crystal  space group  case  lab value  theory  remark  result
Cu3SbTe4  Pmn21  (010) surface, 14.6 Å film  -  PET-MAD-S 1.6 (machine-learned potential)  -  surface energy γ 0.2 J/m^2
Mg2Rh  Cmcm  (010) surface, 13.6 Å film  -  r2SCAN meta-GGA  -  surface energy γ 1.3 J/m^2
Sc2Ti2Sn2O(1 0 0) surface  No. 139  6.2-Å-thick slab  -  r2SCAN meta-GGA  -  surface energy γ 1.4 J/m^2
MgAl2Se4  -  sheet  -  HSE06 hybrid DFT  -  computed widest DOS gap near the Fermi level EF 2.230 eV; computed energy separation between the highest filled and lowest empty states 2.230 eV
zinc-blende CdS  No. 216  Cd-site Si (Si_Cd), site fraction 1/16  undoped CdS (zincblende, F-43m): band gap = 2.4 eV (300 K, direct)  r2SCAN meta-GGA  -  computed widest DOS gap near the Fermi level EF 1.049 eV; computed energy separation between the highest filled and lowest empty states 0.749 eV
Ca2AlGaAs2O2  Cm  -  -  r2SCAN meta-GGA  -  E_f -1.9 eV/atom
TiNb5  Cmmm  (100) surface, 6.9 Å film  -  r2SCAN meta-GGA  -  density of states N(E) averaged over approximately EF ± 0.2 eV 1.316 states/eV per atom
Ir  R-3m  (0001) surface, 13.3 Å film  -  r2SCAN meta-GGA  -  surface energy γ 2.4 J/m^2
TiIrAl3  Pm-3m  neutral Ir vacancy, 30-atom cell  -  MGGAC  -  density of states N(E) averaged over approximately EF ± 0.4 eV 0.593 states/eV per atom; spin polarization near EF 31.58 %; total magnetic moment per cell 5.297 μB; largest atomic spin magnetic moment 0.975 μB
Sb2Te2SeS  No. 2  -  -  GGA-PBEsol  -  E_f -0.1 eV/atom
MgRuGa  -  (100)-oriented film, ≈10-Å-thick layer with the outermost Ga substituted by Al, indices in the ordered crystal's lattice basis  -  HSE06 hybrid DFT  -  computed energy band gap 0.0 eV
GdPtP  -  (11-20)-oriented film, with a thickness of about 10 Å  -  GGA-PBEsol  -  work function Φ 4.0 eV
MgLa2Y  P4mm  (110) surface, 7.8 Å film  -  r²SCAN+D3(BJ)  -  density of states N(E) averaged over approximately EF ± 0.2 eV 1.317 states/eV per atom
ZrCoZn  No. 189  -  -  MACE-MPA-0 (machine-learned potential)  -  B0 129 GPa
NiAl(11-20) surface  No. 156  6.8-Å-thick slab  -  MACE-MPA-0 (machine-learned potential)  -  surface energy γ 1.4 J/m^2
Heusler Co2MnGa  Fm-3m  Pd substituting for Mn, 1 in 8  -  r2SCAN meta-GGA  -  lattice parameter a 5.703 Å; ⟨d⟩ from the doped site to its 8 NNs 2.493 Å; ΔV/V (per-atom volumes) 1.328 %
MoAs(11-20) surface  No. 187  10.0-Å-thick slab  -  PET-MAD-S 1.6 (machine-learned potential)  -  surface energy γ 1.9 J/m^2
Zr2PdPt3Si4  No. 21  -  -  MACE-MPA-0 (machine-learned potential)  doubtful  excess enthalpy over a mechanical mixture of I4/mmm ZrPt2Si2 and I4/mmm ZrPd2Si2 -14.21 meV per atom
Yb2Pd2In  No. 127  In-site Pb (Pb_In), site fraction 1/6  -  r²SCAN+SOC  doubtful: the average over energy may be far from the value at the Fermi level itself, and can even change the other way  density of states N(E) averaged over approximately EF ± 0.4 eV 3.912 states/eV per atom
WMoS3Se  No. 31  ultrathin sheet, number of layers: 3  -  PET-OMat-S+D3(BJ) (machine-learned potential)  -  cleavage energy Ecl 0.5 J/m^2
AlB2-type ScB2  -  -  -  r2SCAN meta-GGA  -  density of states N(E) averaged over approximately EF ± 0.2 eV 0.281 states/eV per atom; ⟨vF⟩ 6.311 10⁵ m/s
TiAl7  No. 225  neutral antisite Al on the Ti sublattice (Al_Ti), 32-atom supercell  -  HSE06 hybrid DFT  -  density of states N(E) averaged over approximately EF ± 0.4 eV 0.461 states/eV per atom
FeCo3Ga2(1 0 1) surface  No. 123  10.8-Å-thick slab  -  r2SCAN meta-GGA  doubtful: the reference from which the result counts may be unsound  surface energy γ 2.5 J/m^2
V7Sn  I4/mmm  Cr substituting for V (8-fold site), 1 in 28  -  GGA-PBEsol  -  density of states N(E) averaged over approximately EF ± 0.4 eV 1.186 states/eV per atom
MnGa4  R-3m  -  -  PBEsol+DMFT  -  long-time d-shell moment in the paramagnet (maximum over sites) 0.662 μB; max. instantaneous d moment 1.987 μB
ordered GaP0.5As0.5(0 1 0) surface  No. 11  17.6-Å-thick slab  bulk GaP0.5As0.5 (alloy, F-43m): band gap = 2.0 eV (300 K)  HSE06 hybrid DFT  -  computed energy band gap 1.2 eV
CaCuSn  No. 62  Sn-site Pb (Pb_Sn), site fraction 1/8  -  GGA-PBEsol  -  substitution energy 0.5 eV
Nb12Mo3W  I4/mmm  -  -  r2SCAN meta-GGA  -  density of states N(E) averaged over approximately EF ± 0.4 eV 1.091 states/eV per atom; excess enthalpy over a mechanical mixture of P4/mmm Nb3Mo and P4/mmm Nb3W -0.504 meV per atom
ordered In0.5Al0.5Se  No. 140  -  -  SG4  -  mean atomic volume 24 Å3/atom
BaAu2GaSi  No. 129  neutral Ba vacancy (V_Ba), 30-atom supercell, referenced to the pure elements  -  PET-MAD-S 1.6 (machine-learned potential)  -  E_f 3.7 eV
Heusler HfCu2Al  No. 225  neutral Cu vacancy (V_Cu), 32-atom supercell  -  GGA-PBEsol  -  density of states N(E) averaged over approximately EF ± 0.4 eV 0.298 states/eV per atom
Zr3O  -  (10-10)-oriented film, thickness of about 8 Å, with substitution of the outermost O by S  -  vdW-DF3-opt1  -  work function Φ 3.5 eV